Computed values

the learned potential PET-MAD, at its own relaxed structure and not DFT's predicts that Pd (Pbcm) has an equilibrium volume predicted by a machine-learned interatomic potential of 15.15 A^3/atom, a formation energy ΔE<sub>f</sub> with structures relaxed and evaluated by a machine-learned interatomic potential of 0.061 eV per atom and an energy relative to competing phases from a machine-learning potential at its own optimized geometries of 61 meV per atom. In the lab, Pd (Fm-3m) shows a volume of 14.75 Å³/atom (diffraction).

r2SCAN gives Mg1 Mo3 N6 V1 (P6<sub>3</sub>22, #182) (remark: the magnetic order is undecided) a maximum on-site magnetic moment of 0.92 Bohr magnetons, a J<sub>s</sub> of 0.00 T and a magnitude of the spin polarization at the Fermi level of 0.00 %.

r2SCAN+rVV10 predicts that stibnite (Sb2S3) (Pnma) has an enthalpy of formation of -0.29 eV per atom. Experimentally, it has a formation enthalpy of -36 kcal/mol, or -0.312 eV/atom (298 K).

r2SCAN gives a (010)-oriented surface of Fe5 Mn2 (P-1, #2) a work function Φ of 3.93 eV.

r2SCAN predicts that ZrTiO2 (P-6) has a K<sub>0</sub> of 216 GPa, a shear modulus of 128 GPa and a modulus of elasticity in tension of 321 GPa.

HSE06 predicts that Cs1 Fe2 O4 Tl1 (P1, #1) has a computed E<sub>g</sub>^dir of 3.54 eV.

HSE06 with spin-orbit coupling gives Au3 Bi2 Cs3 (R-3m, #166) a HSE06 band-gap energy (SOC included) of 1.42 eV, a HSE06 spin splitting at the valence band maximum of 0.000 meV, a HSE06 k-linear spin-splitting coefficient at the VBM of 0.00 eV Å, a Rashba contribution to the spin texture at the valence band edge (HSE06) of 0.00 %, a HSE06 spin splitting at the conduction band minimum of 0.000 meV and a coefficient of the k-linear term in the conduction-band-edge spin splitting calculated with HSE06 of 0.00 eV Å.

r2SCAN+rVV10 gives YTiNbMo2O12 (Cm) a shear modulus of 40 GPa and a modulus of elasticity in tension of 99 GPa.

r2SCAN+U+rVV10 predicts that Mn(O<sub>2</sub>)(SO<sub>4</sub>)·4H<sub>2</sub>O (C2/c, #15) has an enthalpy of formation of -1.18 eV per atom.

r2SCAN+rVV10 predicts that Cd3 S2 Se1 (Fdd2, #43) has an average volume per atom of 26.1 A^3/atom.

r2SCAN predicts that a (111)-oriented surface of L12 Ni<sub>3</sub>Ge has a work function Φ of 4.91 eV.

PBEsol+DMFT at 600 K with a fixed double counting, paramagnetic gives Ca5 N5 Pd3 (P4/mmm, #123) (double counting: fixed, bands: pbesol, kelvin: 600) a paramagnetic DMFT band gap of 0.0 eV, a m*/m<sub>band</sub> (DMFT) of 1.14, a DMFT electronic specific heat coefficient per formula unit of 22.6 mJ/(mol K²), a largest long-lived local moment of the paramagnet along a single axis from dynamical mean-field theory of 0.20 Bohr magnetons and a highest DMFT-calculated instantaneous local moment along the quantization axis of 0.96 Bohr magnetons.

r2SCAN+rVV10 gives Au1 In2 Li1 (Fm-3m, #225) an enthalpy of formation of -0.30 eV per atom.

r2SCAN+rVV10 gives Ru1 S6 Ti3 (R-3, #148) an enthalpy of formation of -1.42 eV per atom.

a test of r2SCAN+U's magnetic order (no splitting calculated) predicts that Cr1 Nb2 O6 (P4<sub>2</sub>/mnm, #136) has a HSE06 mean altermagnetic band splitting of 0.000 eV.

r2SCAN predicts that B1 In2 (Cmcm, #63) has a density of 6.55 g/cm3, an energy relative to competing phases of 236 meV per atom, a crystal binding energy relative to isolated atoms of 3.43 eV per atom and a N(E<sub>F</sub>) of 0.33 per eV per atom.